DFT results

formula  space group  system  functional  remark  result  lab value
Pb2OBr2  Cmmm  -  HSE06@PBE  -  calculated band gap 1.99 eV  -
CoAuAg2  Pmm2, #25  at the lattice parameters of IrAuAg2  optB88-vdW  -  net magnetic moment 0.44 μB/atom  -
NdY2O4Cl  P4/mmm, #123  -  PBE  -  volume 17.8 Å³/atom  -
RuO4  P-43n  at 0.5 GPa  r2SCAN+D3(BJ)  -  volume 14.1 Å³/atom  -
InAl2N3  Cc, #9  -1.5% equibiaxial strain in (010)  PBE0@PBE  -  calculated smallest direct gap 3.956 eV  -
Ruddlesden-Popper Sr2TiO4  I4/mmm  -  LAK  -  volume 14.0 Å³/atom  volume 13.58 Å³/atom (diffraction)
Cd2SSe  I2_12_12_1, #24  -2% equibiaxial strain in (001)  PBEsol  -  volume 26.1 Å³/atom  -
HfCrN2  P-6m2  on the lattice of HfTiN2  LDA  doubtful  mean Fermi velocity 2.896 10⁵ m/s  -
2H-GaP  -  -  PBE  -  lowest optical phonon at the zone centre (negative if imaginary) 76.58 cm⁻¹  -
MnIr6Ni5  P4/mmm, #123  -  PET-OMat-S (machine-learned potential)  -  formation energy 0.00 eV/atom  -
rock-salt LaAs  -  at 3 GPa  PBEsol  without LO-TO splitting  highest zone-center phonon frequency 141 cm-1  -
FeIr3Ni3Ge  P4mm, #99  -  MACE-MPA-0 (machine-learned potential)  not the ground state  shear modulus (Hill average) 89.97 GPa; Young's modulus (Hill average) 238.6 GPa; elastic constant C11 326.7 GPa; elastic constant C12 170.0 GPa; elastic constant C13 192.8 GPa; elastic constant C33 293.2 GPa  -